DFT results

[rVV10] Mo3O12W (Pm, no. 6), under biaxial strain of +2.4% in the (001) plane: energy relative to the unstrained cell = 9.972 meV/atom, mean in-plane stress, positive in tension = 4.876 GPa
[PBE+U] Ca3NiO9Ta2 (P-3m1, no. 164): volume = 12.6 Å³/atom
[DFT (PBE)] MgO2Zn (Cm, no. 8): shortest distance from Zn to its first shell of neighbours = 1.990 Å, longest distance from Zn to its first shell of neighbours = 2.019 Å
[DFT-LDA] NbWO4 (I-4m2), +0.75% uniaxial strain along [100]: volume = 10.8 Å³/atom
[r2SCAN meta-GGA] ZrTi2N3 (P-3m1): lowest optical phonon at the zone centre (negative if imaginary) = 165.4 cm⁻¹
[PET-OMat-S (machine-learned potential)] In3Ga2P5 (R3m), -1.5% uniaxial strain along [11-20]: energy relative to the unstrained cell = 1.683 meV/atom, uniaxial stress, positive in tension = -1.471 GPa
[MACE-MPA-0 (machine-learned potential)] AlIn5PSb5 (Cm, no. 8), +2% [100] uniaxial strain, lateral dimensions fixed: energy relative to the unstrained cell = 2.533 meV/atom, uniaxial stress, positive in tension = 1.213 GPa
[PET-OMat-S (machine-learned potential)] Fe3Mn (P-6m2, no. 187): energy relative to the Cmmm structure = 5.31 meV/atom
[GW (G₀W₀@PBE)] GeO4Sn (Pmn21, no. 31): theoretical smallest direct gap = 2.085 eV
[DFT (PBE)] lanthanum titanium trioxide (P3m1, no. 156): volume = 13.5 Å³/atom; vs expt.: LaTiO3 (Pm-3m): volume 12.05 Å³/atom (diffraction)
[DFT-LDA] CdIn2S4 (Fd-3m): energy of formation = -0.72 eV/atom
[PBEsol+D3(BJ)] NaCl-type gallium(II) telluride: density of states at the Fermi level = 0.374 states/eV per atom, mean Fermi velocity = 12.17 10⁵ m/s
[PET-OMat-S (machine-learned potential)] Ge3Sc5 (P63/mcm, no. 193): energy of formation = -0.84 eV/atom
[GFN1-xTB (tight binding)] SSeW, two-dimensional (2D) nanosheet: hole mass (harmonic mean over directions) = 0.755 m_e
[DFT (PBE)] Bi2HgSi (P3m1, no. 156), at 6 GPa: density of states within about 0.2 eV of the Fermi level = 0.473 states/eV per atom, mean Fermi velocity = 5.303 10⁵ m/s
[DFT (PBEsol)] ScSi2V (Pmc21, no. 26), +1.5% strain applied along the [001] axis: lattice constant a = 3.626 Å, lattice constant b = 5.015 Å, lattice constant c = 6.649 Å, density = 4.177 g/cm³, mean distance to the nearest neighbour = 2.478 Å, shortest distance from V to its first shell of neighbours = 2.594 Å